At the the RPA on formation and cohesion (on r2SCAN's orbitals) level, TaAu2 (P6/mmm) shows an atomisation energy per atom within the random phase approximation (RPA) of 4.93 eV atom⁻¹ and a formation energy E_f at the RPA level of -0.05 eV atom⁻¹.
According to DFT-HSE06, Ca2 Li4 Mg1 N6 Si2 (C2/m, No. 12) has a computed energy band gap of 4.59 eV.
According to DFT-PBEsol, the (10-10) surface of PbSc3N2 (P63/mmc) has a specific surface energy of 1.37 J m-2.
According to DFT-r2SCAN, strontium magnesium oxide (SrMgO2) (Pnma, No. 62) has a modulus of rigidity of 47 GPa and an E-modulus of 113 GPa.
At the DFT-r2SCAN level, CrB2 (R-3m) shows a formation enthalpy of -0.34 eV atom⁻¹. When CrB2 (hexagonal, P6/mmm) is measured, the formation enthalpy is -129.8 kJ/mol.
At the DFT-r2SCAN level, barium rhodium arsenide (BaRh5As3) (Cmcm, No. 63) shows a formation enthalpy of -0.68 eV atom⁻¹.
At the DFT-r2SCAN level, Cu2CdSiTeS3 (Pmn21) shows a modulus of rigidity of 27 GPa and an E-modulus of 71 GPa.
According to derived from the RPA on a second structure type (on r2SCAN's orbitals), LiMgAs (P4/nmm) has an absolute RPA energy difference from the half-Heusler structure of 140 meV/atom.
At the r2SCAN+DMFT at 600 K with a fixed double counting, paramagnetic level, titanium nickel boride (TiNiB3) (Cmcm, No. 63) shows a DMFT bandgap Eg in the PM phase of 0.0 eV, a correlation-induced mass enhancement calculated with DMFT of 1.19, a DMFT electronic specific heat coefficient per formula unit of 7.3 mJ/(mol K²), a largest single-axis instantaneous local moment from dynamical mean-field theory of 1.54 Bohr magnetons and a largest persistent on-site moment along one axis in the paramagnetic DMFT solution of 0.10 Bohr magnetons.
According to DFT-r2SCAN, Eu2CoRu3Ge4 (P-4m2) has a formation enthalpy of -0.55 eV atom⁻¹.
According to DFT-HSE06, As2 Cu5 O10 (P-1, No. 2) has a computed energy band gap of 3.29 eV.
At the r2SCAN+rVV10 level, CaLu2Te4 (P2/m) shows a mean atomic volume of 32.9 Å³/atom.
According to DFT-r2SCAN, tantalum boride (Ta3B2) (P4/mbm, No. 127) has a formation enthalpy of -0.74 eV atom⁻¹.
According to DFT-PBEsol, the Ti-In-Bi compound Ti6InBi (Pm-3, No. 200) has a mean atomic volume of 17.7 Å³/atom.
According to r2SCAN+U, Mn3GeO6 (R3) has a max. atomic moment of 4.12 Bohr magnetons, a magnetic polarization J of 0.34 T and a magnetic energy difference ΔE = E_other − EFM (lowest-energy other order) of -30 meV per magnetic atom.
According to DFT-r2SCAN, the Fe-Ni compound Fe7Ni3 (C2/m, No. 12) (NM calculation) has a theoretical density of 9.36 g/cc, an atomisation energy per atom of 4.05 eV atom⁻¹ and a N(EF) of 1.627 per eV per atom.
According to DFT-r2SCAN, Cs2NaAl3F12 (R-3m) has a modulus of rigidity of 27 GPa and an E-modulus of 70 GPa.
At the derived from diffusion Monte Carlo on cohesion (with LDA's fixed nodes) and from the RPA on formation and cohesion (on r2SCAN's orbitals) level, As2 S5 (P-1, No. 2) shows a RPA underestimation of the cohesive energy of 0.11 eV atom⁻¹.
According to DFT-r2SCAN, potassium magnesium hydride (K2Mg3H8) (C2/m, No. 12) has a formation enthalpy of -0.30 eV atom⁻¹.
According to DFT-r2SCAN, zinc selenide (ZnSe2) (P-42_1m, No. 113) has a modulus of rigidity of 15 GPa and an E-modulus of 35 GPa.
At the DFT-r2SCAN level, the (111) surface of Nd2Al3Si (Pmm2) shows a specific surface energy of 1.14 J m-2.
At the DFT-r2SCAN level, the La-Co-Cu compound La3CoCu (P-1, No. 2) shows a theoretical density of 6.58 g/cc, an E_compound − E_competing phases of 65 meV/atom, an atomisation energy per atom of 4.12 eV atom⁻¹ and a N(EF) of 0.89 per eV per atom.
At the DFT-HSE06 level, ε-Ag3Sn (Pmmn) shows a HSE06 bulk modulus of 81 GPa, a HSE06 shear modulus G of 27 GPa and a HSE06 Young's modulus of 73 GPa. In experiments on it, the Young's modulus is 78.9 GPa (nanoindentation).
According to revTPSS, the La-Os compound La2Os (Pnma, No. 62) has a mean atomic volume of 26.6 Å³/atom.